Calculated properties

## L10 PtMn, +1% uniaxial strain along [001]
PBEsol results
net spin moment: 0.0 μB per atom

## CoH (Fm-3m)
PBE results
D_calc: 7.861 g/cm^3
average nearest-neighbor distance ⟨dNN⟩: 1.850 angstrom
a: 3.700 angstrom
average distance from the Co site to its 6 nearest neighbors: 1.850 angstrom
expt.: a = 3.712 Å (powder, 95 K, neutron diffraction)